## CdHgTe2 [P3m1], -1% uniaxial strain along [11-20]
mBJ results
calculated direct gap E_g,dir: 0.590 eV

## CoNiO2 [P2/m], +1.2% biaxial strain in the (001) plane
DFT-LDA results
cell volume per atom: 8.6 Å³ per atom

## InN [F-43m], +3% uniaxial strain along [110]
DFT (PBE) results
remark: without LO-TO splitting
highest phonon wavenumber at q = 0 (without LO–TO splitting): 437 cm⁻¹
expt.: InN (F-43m): highest zone-centre phonon 457 cm⁻¹ (film, Raman scattering)

## Y2MnFeO6 [P-6m2], at 16 GPa
DFT (PBEsol) results
remark: not the ground state
lattice parameter a: 3.461 Å
lattice parameter c: 10.83 Å
calculated density: 5.688 g/cc
mean nearest-neighbour distance: 1.916 Å
shortest bond length from Fe to its first coordination sphere: 1.782 Å
first-shell Fe bond distance (max.): 1.998 Å

## ordered Si0.5Ge0.5 [No. 51], under uniaxial strain of +1.2% in the [001] direction
DFT (PBE) results
lattice parameter a: 3.945 Å
unit cell dimension b: 3.950 Å
lattice parameter c: 5.664 Å
calculated density: 3.790 g/cc
mean nearest-neighbour distance: 2.409 Å
shortest bond length from Ge to its first coordination sphere: 2.429 Å

## Fe2CoNi [No. 99], under uniaxial strain of -0.75% in the [100] direction
DFT (PBEsol) results
remark: doubtful
energy relative to the unstrained structure: 0.339 meV atom⁻¹

## V2TaTiC4 [No. 13], biaxially strained by +1.5% in the (100) plane
PET-OMAD-S (machine-learned potential) results
energy relative to the unstrained structure: 6.267 meV atom⁻¹
direction-averaged in-plane stress σ_ip (positive for tension): 7.011 GPa

## InGaAl3Sb5 [No. 44]
DFT (PBEsol) results
harmonic average of the effective mass of holes over crystal directions: 0.109 m0